DFT results

CaFe₂Al₃ (space group Cmcm), neutral vacant Al site (VAl) (8-fold site), 24-site supercell
functional: r²SCAN
D(E) averaged from about 0.4 eV below to about 0.4 eV above EF: 0.596 states/eV per atom
spin polarisation of the electronic states near the Fermi level: -30.23 %
net μ_spin per cell: 14.29 μ_B
maximum site-projected spin moment: 2.171 μ_B

Mg₁₅Si (space group P6̄m2), neutral native Si interstitial (Siᵢ), 48-site supercell
functional: DFT-LDA
D(E) averaged from about 0.4 eV below to about 0.4 eV above EF: 0.401 states/eV per atom

MnIr₃ (space group P6₃/mmc)
functional: r²SCAN
remark: not the ground state
D(E) averaged from about 0.4 eV below to about 0.4 eV above EF: 1.036 states/eV per atom
spin polarisation of the electronic states near the Fermi level: 45.70 %
modulus of rigidity (Hill average): 121.9 GPa
VRH-averaged elastic modulus E: 315.1 GPa
elastic stiffness constant C11: 428.3 GPa
elastic stiffness constant C12: 131.9 GPa

2H-NbSe₂ (space group P6₃/mmc), Te atom occupying a Nb lattice site (TeNb), 1-in-8 replacement
functional: r2SCAN+D3(BJ)
D(E) averaged from about 0.4 eV below to about 0.4 eV above EF: 0.561 states/eV per atom

Ta6GaSb (space group Pm-3), neutral Ga vacancy, 32-atom cell
functional: HSE
D(E) averaged from about 0.4 eV below to about 0.4 eV above EF: 0.797 states/eV per atom

D022 TiAl3 (space group I4/mmm), Mo substituting for Al (site 2 of 2), 1 in 27
functional: optPBE-vdW
D(E) averaged from about 0.4 eV below to about 0.4 eV above EF: 0.510 states/eV per atom

CoPdNi₂ (space group I4̄m2)
functional: optPBE-vdW
D(E) averaged from about 0.4 eV below to about 0.4 eV above EF: 1.359 states/eV per atom
spin polarisation of the electronic states near the Fermi level: -63.65 %
maximum site-projected spin moment: 1.778 μ_B

SnSi₄C (space group Imm2)
functional: GGA-PBEsol
D(E) averaged from about 0.4 eV below to about 0.4 eV above EF: 0.248 states/eV per atom

Ta2NbAl9 (space group I4/mmm)
functional: r²SCAN
D(E) averaged from about 0.4 eV below to about 0.4 eV above EF: 0.158 states/eV per atom

Ta₄AlC₃ MAX phase
functional: PBEsol+SOC
D(E) averaged from about 0.4 eV below to about 0.4 eV above EF: 0.299 states/eV per atom

NiBi₃ (space group Pnma)
functional: r²SCAN
D(E) averaged from about 0.4 eV below to about 0.4 eV above EF: 0.464 states/eV per atom

TiPtSTe₃ (space group P3m1), neutral vacant Te site (VTe) (site 2 of 3), 24-site supercell
functional: r2SCAN+D3(BJ)
D(E) averaged from about 0.4 eV below to about 0.4 eV above EF: 0.573 states/eV per atom
spin polarisation of the electronic states near the Fermi level: 20.90 %
net μ_spin per cell: 0.558 μ_B
maximum site-projected spin moment: 0.324 μ_B

IrSn₂ (space group Fm3̄m), Cr atom occupying a Sn lattice site (CrSn), 1-in-16 replacement
functional: r2SCAN+rVV10
D(E) averaged from about 0.4 eV below to about 0.4 eV above EF: 0.416 states/eV per atom
spin polarisation of the electronic states near the Fermi level: 5.37 %
net μ_spin per cell: 2.576 μ_B
maximum site-projected spin moment: 3.366 μ_B

Ti₂Sn (space group P6₃/mmc), Mg atom occupying a Ti lattice site (MgTi) (11-fold site), 1-in-24 replacement
functional: DFT-LDA
D(E) averaged from about 0.4 eV below to about 0.4 eV above EF: 1.004 states/eV per atom

Pd₇B₃ (space group P6₃mc), C atom occupying a B lattice site (CB), 1-in-12 replacement
functional: r²SCAN
D(E) averaged from about 0.4 eV below to about 0.4 eV above EF: 0.330 states/eV per atom

CaRuPtSi₂ (space group I4̄m2), Ga atom occupying a Si lattice site (GaSi), 1-in-10 replacement
functional: rMS-RPBEl
D(E) averaged from about 0.4 eV below to about 0.4 eV above EF: 0.350 states/eV per atom

Hf₃Ge₂ (space group P4/mbm), Ca atom occupying a Hf lattice site (CaHf) (4-fold site), 1-in-18 replacement
functional: r2SCAN+SOC
D(E) averaged from about 0.4 eV below to about 0.4 eV above EF: 0.570 states/eV per atom

PrRuSi (space group P4/nmm)
functional: GGA-PBEsol
D(E) averaged from about 0.4 eV below to about 0.4 eV above EF: 2.356 states/eV per atom
spin polarisation of the electronic states near the Fermi level: 70.11 %
maximum site-projected spin moment: 2.050 μ_B
measured: ordered moment = 2.67 μB (for Pr, neutron diffraction)

La₆In₂Al (space group P31m), neutral Al on the In site (AlIn), 27-site supercell
functional: GGA-PBEsol
D(E) averaged from about 0.4 eV below to about 0.4 eV above EF: 1.292 states/eV per atom

Sc₂IrO₆ (space group P4₂/mnm)
functional: DFT-LDA
D(E) averaged from about 0.4 eV below to about 0.4 eV above EF: 0.590 states/eV per atom

CrB-type WB
functional: r²SCAN
D(E) averaged from about 0.4 eV below to about 0.4 eV above EF: 0.357 states/eV per atom

ordered Hf₀.₂Zr₀.₈N (space group I4/mmm), Ti atom occupying a Zr lattice site (TiZr) (site 1 of 2), Ti doping level: 12.5%
functional: BLYP
D(E) averaged from about 0.4 eV below to about 0.4 eV above EF: 0.372 states/eV per atom

MgLa₂CoC (space group P4/mmm), P atom occupying a C lattice site (PC), 1-in-6 replacement
functional: HSE
D(E) averaged from about 0.4 eV below to about 0.4 eV above EF: 0.541 states/eV per atom

CaY₃In₈ (space group R3m)
functional: r²SCAN
D(E) averaged from about 0.4 eV below to about 0.4 eV above EF: 0.506 states/eV per atom